First-principles data

Task: estimate the r2SCANh result for disodium tellurite (Cc).
Answer: calculated Eg 4.06 eV

Q: What does r2SCAN+rVV10 give for Bi4GeTe7 (P3m1)?
A: The calculated Eg is 0.21 eV.
In experiments on Bi4GeTe7 (P-3m1), the band gap is 0.21 eV (powder, temperature dependence of resistivity in the intrinsic region).

Task: estimate the DFT-HSE06 result for ZnKAs (P-6m2).
Answer: calculated Eg 0.98 eV

Task: estimate the DFT-HSE06 result for SnPdZr (P6_3mc).
Answer: calculated Eg 0.00 eV

Q: What does GW (G0W0 from r2SCAN) give for Be2LiNa2KF8 (P-3m1)?
A: The calculated Eg is 12.65 eV.

Q: What does an optimally tuned hybrid with spin-orbit coupling give for strontium diazide (I422)?
A: The calculated Eg is 6.96 eV.

Task: estimate the r2SCAN+rVV10 result for chromium difluoride dioxide (Fmm2).
Answer: calculated Eg 2.95 eV

Task: estimate the evGW0 result for Mg2HfTiO6 (R3).
Answer: calculated Eg 6.82 eV